DFT results

CaCNP (space group R3m) by DFT-PBEsol => m_e* 1.09 m_e
Mg2ZnO3 (space group P-6m2, No. 187), +0.5% (0001) biaxial strain by DFT-PBE => m_e* 0.29 m_e
ordered In0.5Ga0.5P (space group P3m1, No. 156), +4.5% biaxial strain in (0001), no Poisson relaxation by DFT-PBE (remark: doubtful: the gap is so narrow that the bands may be inverted) => m_e* 0.03 m_e [expt.: In0.5Ga0.5P (alloy, F-43m): electron mass = 0.092 m_e (film, optically detected cyclotron resonance)]
SiO2 (space group Fd-3m) by DFT-PBE => m_e* 0.59 m_e [expt.: SiO2 (amorphous): electron mass = 0.5 m_e (film, tunnelling effective mass, thermally grown thin oxide, Fowler-Nordheim tunnelling)]
ScAlN2 (space group C2/m), +0.8% biaxial strain in the (010) plane by vdW-DF-cx => m_e* 0.35 m_e
Cd3Ga2SnO8 (space group Cm, No. 8), +2.4% (001) biaxial strain by PBE+D3(BJ) => m_e* 0.15 m_e
ZnCdGa4Se8 (space group C2, No. 5), at the lattice parameters of ZnCdAl4Se8 by r2SCAN+rVV10 => m_e* 0.16 m_e
KSrCO3F (space group P-6m2, No. 187) by vdW-DF-cx => m_e* 0.62 m_e
InGa2Al2P5 (space group Imm2, No. 44) by DFT (LDA) => m_e* 0.35 m_e
ordered Hf0.5Ti0.5O2 (space group C2/m, No. 12) by rev-vdW-DF2 => m_e* 0.83 m_e
Ga2Al3Sb2As3 (space group Cm, No. 8) by DFT-PBEsol => m_e* 0.05 m_e
Ta2NbVO10 (space group Pm, No. 6), +2% (100) biaxial strain by GLLB-SC (remark: doubtful) => m_e* 3.12 m_e
CaCd2P2 (space group P-3m1, No. 164), +2% biaxial strain in (0001), no Poisson relaxation by GLLB-SC => m_e* 0.22 m_e
vacancy-ordered double perovskite Cs2SnCl6 (space group Fm-3m), +2.4% biaxial strain in the (001) plane by WC => m_e* 0.64 m_e
ZnGeO3 (space group R3c, No. 161), at the lattice parameters of ZnSnO3 by DFT-PBEsol => m_e* 0.13 m_e
LiNaBr2 (space group P4/mmm) by AM05 => m_e* 0.32 m_e
ordered GaSe0.5S0.5 (space group R3m, No. 160), +2.25% shear deformation between [1-100] and [0001] by r2SCAN+D3(BJ) (remark: doubtful) => m_e* 0.40 m_e
MgAl2HfO6 (space group P4/mmm, No. 123) by DFT-PBEsol => m_e* 0.35 m_e
GeSi2O6 (space group C2/c, No. 15) by DFT (r2SCAN) => m_e* 0.52 m_e
MgAg2SnS4 (space group I-4, No. 82) by DFT-PBE => m_e* 0.15 m_e
PbSnO2 (space group P4mm, No. 99), [001] axis strained uniaxially by -2% by PBE+D3 => m_e* 0.26 m_e
AuInCl4 (space group C2/m, No. 12), pressurized to 1 GPa by PBE+D3(BJ) => m_e* 0.41 m_e
MgCdS2 (space group R3m), -2% biaxial strain in the (0001) plane by DFT-PBE => m_e* 0.20 m_e
CdZnW2O8 (space group P2, No. 3) by DFT-PBEsol (remark: doubtful) => m_e* 1.91 m_e